{"compound": "Al4Ga3InN8", "space_group": "R3m", "method": "HSE06", "average volume per atom [Å^3/atom]": 11}
{"compound": "Pb3MgO", "space_group": "Pm-3m", "method": "PBEsol", "lowest zone-center optical phonon frequency (negative if imaginary) [cm^-1]": 41.33}
{"compound": "tungsten diarsenide", "space_group": "C2/m", "method": "r2SCAN+rVV10", "average volume per atom [Å^3/atom]": 16}
{"compound": "Pt9MnHf2", "space_group": "I4/mmm", "method": "PBEsol", "remark": "not the ground state", "crystal density [g/cm3]": 19.42, "⟨dNN⟩ [Å]": 2.781, "cell parameter a [Å]": 5.595, "lattice parameter c [Å]": 23.68, "average Hf-site bond length (12 nearest neighbors) [Å]": 2.798}
{"compound": "C12H4F4Cl2Se2", "space_group": "P-1", "method": "HSE06+D3", "crystal density [g/cm3]": 2.239, "⟨dNN⟩ [Å]": 1.336, "cell parameter a [Å]": 6.107, "cell parameter along the b axis [Å]": 7.418, "lattice parameter c [Å]": 7.986, "mean first-shell distance ⟨R⟩ for the Se site [Å]": 1.907}
{"compound": "WRu2Al8", "space_group": "C2/m", "method": "r²SCAN", "crystal density [g/cm3]": 6.318, "⟨dNN⟩ [Å]": 2.577, "cell parameter a [Å]": 8.832, "cell parameter along the b axis [Å]": 3.852, "lattice parameter c [Å]": 9.454, "conventional unit cell angle β [°]": 100.4}
{"compound": "UPSe", "space_group": "P4/nmm", "system": "+0.8% uniaxial strain along [001]", "method": "LDA", "total magnetic moment per atom [μB per atom]": 0.7, "experiment": "unstrained UPSe (I4/mmm): saturation moment per atom 0.3433 μB (5 K, spontaneous moment from easy-axis magnetisation)"}
{"compound": "MoTi4GeSi2", "space_group": "Imm2", "system": "-1.2% biaxial strain in the (001) plane", "method": "HISS", "computed band gap [eV]": 0.0}
{"compound": "Cr5MgBa4O15", "space_group": "P2/m", "method": "PBE+U", "total magnetic moment per atom [μB per atom]": 0.4}
{"compound": "Bi2FeNb6", "space_group": "P-62m", "method": "MACE-MPA-0 (machine-learned potential)", "bulk elastic modulus [GPa]": 166}
{"compound": "Pd3FeB4", "space_group": "Pmm2", "system": "spins up-up-down", "method": "PBEsol", "computed band gap [eV]": 0.0}
{"compound": "LaMnTiSn2", "space_group": "I-4m2", "method": "PBEsol+DMFT", "largest persistent d-electron local moment in the paramagnet [μ_B]": 3.135, "maximum instantaneous local moment of a d shell [μ_B]": 3.392}